[PBE+U] Sr7MnIr2O12 (space group R32): net magnetic moment μ = 0.14 μB/atom
[DFT-PBEsol] tetragonal V₃PdHg₈ (space group P4/mmm), on the lattice of V3PdZn8: net magnetic moment μ = 0.09 μB/atom
[DFT (r2SCAN)] cubic FeRhAl₂ (space group Fm-3m), on the lattice of LiRhAl2 (remark: doubtful): net magnetic moment μ = 0.19 μB/atom
[DFT-PBEsol] CoPd (space group P4/mmm), +1% biaxial strain in the (001) plane: net magnetic moment μ = 1.13 μB/atom; vs measured: unstrained CoPd (phase not stated): saturation moment per atom 1.16 μB
[DFT-PBE] NiCuCd3P10 (space group R3m): net magnetic moment μ = 0.00 μB/atom
[PBE+U] EuSrZr2O6 (space group Cmmm): net magnetic moment μ = 0.70 μB/atom
[DFT (r2SCAN)] CrNbS4 (space group Cmmm), spins alternating (110) planes: net magnetic moment μ = 0.00 μB/atom
[rev-vdW-DF2] cubic MnS₂ (space group Fd-3m): net magnetic moment μ = 0.95 μB/atom
[DFT-PBE] tetragonal CaMnSe₃ (space group I4/m), +1.5% biaxial strain in the (110) plane, other dimensions held (remark: not the ground state; doubtful: the cell's symmetry or starting geometry may have kept it from a lower structure): net magnetic moment μ = 0.01 μB/atom
[DFT-PBE] trigonal Mn₂PBr (space group P3m1), on the lattice of Mn2PI: net magnetic moment μ = 1.99 μB/atom
[DFT-PBEsol] monoclinic Fe₃Pt₂Pd₃Ni₄ (space group P2/m): net magnetic moment μ = 1.16 μB/atom
[DFT-PBEsol] orthorhombic Mn₆Pt₅Cu (space group Pmmm): net magnetic moment μ = 2.13 μB/atom
[DFT-PBE] IrRhCo8 (space group P3m1), +1.5% biaxial strain in the (0001) plane, other dimensions held: net magnetic moment μ = 1.44 μB/atom
[RPBE] B2 MnAu: net magnetic moment μ = 0.00 μB/atom
[DFT-PBE] CdMnSSe (space group Cm), -1.5% biaxial strain in the (001) plane: net magnetic moment μ = 1.25 μB/atom
[WC] Mn6GaBi (space group P-6m2): net magnetic moment μ = 1.31 μB/atom
[WC] cubic VPt₃ (space group Pm-3m): net magnetic moment μ = 0.32 μB/atom; vs measured: saturation moment per atom 0.025 μB (4.2 K, high-field magnetization to 150 kOe)
[r²SCAN+rVV10] HfVS₄, two-dimensional structure: net magnetic moment μ = 0.17 μB/atom
[DFT-PBEsol] bcc Ni: net magnetic moment μ = 0.51 μB/atom; vs measured: Ni (bcc, Im-3m): saturation moment per atom 0.52 μB (film, grown on GaAs(100), thickness up to 3.5 nm)
[DFT-PBEsol] tetragonal Sr₂ZrRuO₆ (space group I4/m): net magnetic moment μ = 0.20 μB/atom
[DFT-PBE] orthorhombic CrSb₂ (space group Pnn2), -3.6% uniaxial strain along [010], other dimensions held: net magnetic moment μ = 0.00 μB/atom; vs measured: unstrained CrSb2 (I4/mcm): saturation moment per atom 0.4 μB (saturation moment)
[DFT-PBE] cubic BaFeO3 (space group Pm-3m), -0.5% biaxial strain in the (001) plane: net magnetic moment μ = 0.70 μB/atom; vs measured: unstrained BaFeO3 (cubic perovskite, Pm-3m): saturation moment per atom 0.7 μB (powder, in a saturating field, magnetisation)
[hybrid DFT (HSE06)] hexagonal Cu₂OSe (space group P-6m2): net magnetic moment μ = 0.08 μB/atom
[DFT (LDA)] orthorhombic CoNiSi₂ (space group Pmm2): net magnetic moment μ = 0.00 μB/atom